Calculated properties

When rhombohedral V6C3N (R3, #146) is calculated with r2SCAN, the lattice parameter a is 5.031 Å, the length of lattice vector c is 13.81 Å, the calculated density is 5.854 g/cm3 and the ⟨d_NN⟩ is 1.981 Å. We ran HSE06 on tetragonal PbCl2F (I4/mmm, #139) and found that its lattice parameter a is 7.614 Å, its length of lattice vector c is 8.993 Å, its calculated density is 3.785 g/cm3 and its ⟨d_NN⟩ is 2.345 Å. When trigonal NbZrC (P-3m1, #164) is calculated with r2SCAN, the lattice parameter a is 3.218 Å, the length of lattice vector c is 20.89 Å, the calculated density is 6.954 g/cm3, the ⟨d_NN⟩ is 2.242 Å, the min. C–1NN distance is 2.201 Å and the longest C–X distance (X = first-shell neighbor) is 2.306 Å. When TiPd6Bi (P4/mmm) is calculated with r2SCAN, the lattice parameter a is 4.000 Å, the length of lattice vector c is 8.035 Å, the calculated density is 11.57 g/cm3 and the ⟨d_NN⟩ is 2.752 Å. We ran PBEsol on CsUTiTe5 (Pmma) (+1.6% biaxial strain in the (001) plane) and found that its lattice parameter a is 6.164 Å, its unit cell dimension b is 8.489 Å, its length of lattice vector c is 10.01 Å, its calculated density is 6.703 g/cm3, its ⟨d_NN⟩ is 3.024 Å and its min. Ti–1NN distance is 2.773 Å. As measured, CsUTiTe5 (Pmma) has a = 6.13, b = 8.24, c = 10.363 Å (single crystal, 113 K, single-crystal X-ray diffraction, on the paper's own axes). We ran HSE06 on monoclinic HgPb5Se6 (C2/m, #12) (-0.75% (001) biaxial strain) and found that its lattice parameter a is 7.436 Å, its unit cell dimension b is 12.77 Å, its length of lattice vector c is 7.584 Å, its calculated density is 8.374 g/cm3, its ⟨d_NN⟩ is 2.948 Å and its min. Pb–1NN distance is 2.978 Å. We ran r2SCAN on monoclinic Zr5HfC3N3 (Cm, #8) and found that its lattice parameter a is 12.40 Å, its unit cell dimension b is 3.228 Å, its length of lattice vector c is 7.871 Å, its calculated density is 7.899 g/cm3, its ⟨d_NN⟩ is 2.295 Å and its β angle of the conventional unit cell is 108.0 deg. When SrAu2GeO4 (I222) (-1% uniaxial strain along [010]) is calculated with HSE06, the lattice parameter a is 5.722 Å, the unit cell dimension b is 6.551 Å, the length of lattice vector c is 7.218 Å, the calculated density is 7.587 g/cm3, the ⟨d_NN⟩ is 1.940 Å and the min. Au–1NN distance is 2.056 Å. When hexagonal ordered SrAgP0.5Sb0.5 (P-6m2, #187) (pressurized to 2 GPa) is calculated with r2SCAN, the lattice parameter a is 4.580 Å, the length of lattice vector c is 8.293 Å, the calculated density is 5.994 g/cm3, the ⟨d_NN⟩ is 2.862 Å, the min. P–1NN distance is 2.644 Å and the longest P–X distance (X = first-shell neighbor) is 2.644 Å. When Y3InN2 (P63/mmc) (at 4 GPa) is calculated with r2SCAN, the lattice parameter a is 3.465 Å, the length of lattice vector c is 21.12 Å, the calculated density is 6.192 g/cm3, the ⟨d_NN⟩ is 2.533 Å, the min. N–1NN distance is 2.368 Å and the longest N–X distance (X = first-shell neighbor) is 2.466 Å. We ran r2SCAN on Sr3Sb2O8 (R-3m) (+2% biaxial strain in the (0001) plane) and found that its lattice parameter a is 6.053 Å, its length of lattice vector c is 20.03 Å, its calculated density is 4.974 g/cm3, its ⟨d_NN⟩ is 2.009 Å, its min. Sb–1NN distance is 1.864 Å and its longest Sb–X distance (X = first-shell neighbor) is 1.889 Å. When 2H-NiSrO3 (-1.5% uniaxial strain parallel to [1-100]) is calculated with HSE06, the lattice parameter a is 5.331 Å, the length of lattice vector c is 4.739 Å, the calculated density is 5.478 g/cm3, the ⟨d_NN⟩ is 2.008 Å, the min. Sr–1NN distance is 2.659 Å and the longest Sr–X distance (X = first-shell neighbor) is 2.913 Å. Experimentally, unstrained NiSrO3 (P63/mmc) has a = 5.354, c = 4.856 Å (powder X-ray diffraction). We ran r2SCAN+rVV10 on rhombohedral Ge3Sc2Se3Te3 (R3m, #160) and found that its lattice parameter a is 3.951 Å, its length of lattice vector c is 64.38 Å, its calculated density is 5.308 g/cm3, its ⟨d_NN⟩ is 2.717 Å, its min. Sc–1NN distance is 2.648 Å and its longest Sc–X distance (X = first-shell neighbor) is 2.985 Å. We ran r2SCAN on Y7In2Se3 (C2/m) (-1.5% biaxial strain in the (001) plane) and found that its lattice parameter a is 6.565 Å, its unit cell dimension b is 11.36 Å, its length of lattice vector c is 8.901 Å, its calculated density is 5.618 g/cm3, its ⟨d_NN⟩ is 2.925 Å and its min. Se–1NN distance is 2.804 Å. We ran HSE06 on orthorhombic Cu2MgSiS4 (Pmn21, #31) (-0.5% (001) biaxial strain) and found that its lattice parameter a is 7.524 Å, its unit cell dimension b is 6.432 Å, its length of lattice vector c is 6.216 Å, its calculated density is 3.398 g/cm3, its ⟨d_NN⟩ is 2.213 Å and its min. Mg–1NN distance is 2.427 Å. Experimentally, Cu2MgSiS4 (Pmn21) has a = 7.563, b = 6.448, c = 6.179 Å (single crystal, single-crystal X-ray diffraction, on the paper's own axes). Experimentally, unstrained Cu2MgSiS4 (orthorhombic, Pmn21) has a density of 3.392 g/cm³ (from X-ray cell). When hexagonal Fe5Si (P-62m, #189) (+1% (0001) biaxial strain) is calculated with PBEsol, the lattice parameter a is 4.266 Å, the length of lattice vector c is 3.939 Å, the calculated density is 8.221 g/cm3, the ⟨d_NN⟩ is 2.427 Å, the min. Si–1NN distance is 2.425 Å and the longest Si–X distance (X = first-shell neighbor) is 2.463 Å. When Fe3N2 (R-3c) (spins parallel) is calculated with PBEsol, the lattice parameter a is 4.698 Å, the length of lattice vector c is 13.18 Å, the calculated density is 7.736 g/cm3 and the ⟨d_NN⟩ is 1.851 Å. When rhombohedral ordered Na0.5Li0.5TaO3 (R3, #146) (ordered R3 structure with 100% unlike-atom pairs) is calculated with HSE06, the lattice parameter a is 5.342 Å, the length of lattice vector c is 13.76 Å, the calculated density is 7.149 g/cm3 and the ⟨d_NN⟩ is 1.978 Å. When Na2CrO4 (R-3) is calculated with r2SCAN, the lattice parameter a is 14.79 Å, the length of lattice vector c is 9.931 Å, the calculated density is 2.574 g/cm3, the ⟨d_NN⟩ is 1.825 Å, the min. O–1NN distance is 1.636 Å and the longest O–X distance (X = first-shell neighbor) is 1.650 Å. In the lab, Na2CrO4 (Cmcm) shows a density of 2.723 g/cm³ (given as specific gravity). When orthorhombic Nb6PbS16 (Amm2, #38) (pressurized to 1 GPa) is calculated with r2SCAN, the lattice parameter a is 4.716 Å, the unit cell dimension b is 12.73 Å, the length of lattice vector c is 17.34 Å, the calculated density is 4.076 g/cm3, the ⟨d_NN⟩ is 2.378 Å and the min. Pb–1NN distance is 2.870 Å. We ran r2SCAN on monoclinic ordered Hg0.6Zn0.4Se (Cm, #8) and found that its lattice parameter a is 14.02 Å, its unit cell dimension b is 4.204 Å, its length of lattice vector c is 10.36 Å, its calculated density is 7.031 g/cm3, its ⟨d_NN⟩ is 2.519 Å and its β angle of the conventional unit cell is 119.3 deg. When monoclinic SnF4 (C2/c, #15) (pressurized to 4 GPa) is calculated with HSE06+D3, the lattice parameter a is 9.471 Å, the unit cell dimension b is 4.859 Å, the length of lattice vector c is 4.854 Å, the calculated density is 5.916 g/cm3, the ⟨d_NN⟩ is 2.065 Å and the min. Sn–1NN distance is 2.064 Å. In the lab, SnF4 (tetragonal, I4/mmm) at ambient pressure shows a density of 4.78 g/cm³. When orthorhombic ordered Si0.5Ge0.2Sn0.3 (Imm2, #44) is calculated with r2SCAN, the lattice parameter a is 4.110 Å, the unit cell dimension b is 4.114 Å, the length of lattice vector c is 29.22 Å, the calculated density is 4.315 g/cm3 and the ⟨d_NN⟩ is 2.505 Å. When triclinic C8H26Al2N4 (P-1, #2) is calculated with r2SCAN+rVV10, the lattice parameter a is 6.067 Å, the unit cell dimension b is 6.776 Å, the length of lattice vector c is 8.488 Å, the calculated density is 1.184 g/cm3 and the ⟨d_NN⟩ is 1.181 Å.